Experimentally, Hg3Te2Br2 (I213) has a volume of 31.01 Å³/atom (diffraction). According to r2SCAN+rVV10, cubic Hg3Te2Br2 (space group #199) has a V/N of 31.3 Å³ per atom.
According to DFT-HSE06, AlGeTe3 (space group P-31m) has a theoretical minimum direct band gap of 1.78 eV.